Computed values

tetragonal ordered AlAs₀.₅P₀.₅ (space group P4̄m2), ε_[110] = -1.5%, uniaxial by PBE => strain energy 1.236 meV/atom, uniaxial stress σ (positive in tension) -1.145 GPa
zinc blende germanium carbide (space group F4̄3m) by PBEsol => volume 12.0 Å³ per atom
cuprite (red copper oxide), ε_[111] = -1.5%, uniaxial by PBEsol => lowest q = 0 optical phonon frequency ν_opt (minus sign if imaginary) 60.04 cm⁻¹
fluorite-type cobalt disilicide (space group Fm3̄m), under 3 GPa pressure by PBEsol (remark: without LO-TO splitting) => highest optical phonon frequency at Γ 354 cm⁻¹
rhombohedral Rh₃Te₈ (space group R3̄), ε_[11̄00] = -2.25%, uniaxial by PW91 => volume 25.1 Å³ per atom
monoclinic IrNi₇Si₈ (space group Cm), under 4 GPa pressure by GFN1-xTB (tight binding) (remark: doubtful: it relaxed to a cell whose proportions differ from the given one's by over 8%) => volume 13.5 Å³ per atom
monoclinic LaY₃O₆ (space group Cm), ε_[001] = +1.6%, uniaxial by HSE06@PBE => theoretical minimum direct energy gap 6.040 eV
wurtzite GaN (space group P63mc), +3.6% biaxial strain in the (11-20) plane, other dimensions held by HSE06@PBE => theoretical minimum direct energy gap 2.456 eV; vs observed: unstrained GaN (wurtzite, P63mc): band gap = 3.5 eV